MgCo6GaC2 [Fm-3m], spins alternating (111) planes by DFT-PBEsol -> calculated density 7.703 g cm⁻³, average nearest-neighbor distance 2.006 Å
NpP2 [P4/nmm] by DFT-PBEsol -> calculated density 9.515 g cm⁻³, average nearest-neighbor distance 2.665 Å, length of lattice vector a 3.719 Å, lattice parameter c 7.545 Å, average first-shell bond length around the P site 2.718 Å
NbSn2 [Fddd] by DFT-r2SCAN -> calculated density 8.117 g cm⁻³, average nearest-neighbor distance 2.891 Å, length of lattice vector a 5.703 Å, b-axis lattice constant 9.871 Å, lattice parameter c 19.21 Å, average of the 10 shortest interatomic distances from the Nb site 2.921 Å; vs experimental value: density 8.08 g/cm³, a = 5.626, b = 9.874, c = 19.116 Å (diffraction, on the paper's own axes)
PdPt3In4 [Im-3m], +0.75% uniaxial strain along [110] by DFT-r2SCAN -> calculated density 13.55 g cm⁻³, average nearest-neighbor distance 2.837 Å, shortest In–X distance (X in the first shell) 2.837 Å, longest In bond length in the first coordination shell 2.843 Å, mean ε_trans -0.328 %
BaLuP2O8 [P-3m1] by DFT-PBEsol -> calculated density 4.482 g cm⁻³, average nearest-neighbor distance 1.701 Å, length of lattice vector a 5.344 Å, lattice parameter c 7.523 Å, average of the 6 shortest interatomic distances from the Lu site 2.166 Å
C3O2 [Cmce] by r2SCAN+D3(BJ) -> calculated density 1.583 g cm⁻³, average nearest-neighbor distance 1.189 Å, length of lattice vector a 5.850 Å, b-axis lattice constant 4.943 Å, lattice parameter c 9.874 Å, average first-shell bond length around the O site 1.169 Å
Ti8Ru3Ag [P4/mmm] by DFT-r2SCAN -> calculated density 7.003 g cm⁻³, average nearest-neighbor distance 2.689 Å, length of lattice vector a 3.055 Å, lattice parameter c 20.18 Å, average of the 8 shortest interatomic distances from the Ru site 2.640 Å
TaW2Ga [Ama2] by DFT-r2SCAN -> calculated density 16.11 g cm⁻³, average nearest-neighbor distance 2.588 Å, length of lattice vector a 5.036 Å, b-axis lattice constant 7.116 Å, lattice parameter c 7.112 Å, average of the 12 shortest interatomic distances from the Ga site 2.813 Å